Computed values

hexagonal LiMgP (space group P6̄2m)
functional: WC
theoretical bandgap: 0.3 eV
measured: LiMgP (F-43m): optical gap 2.43 eV (taken as a direct gap, at an unstated temperature)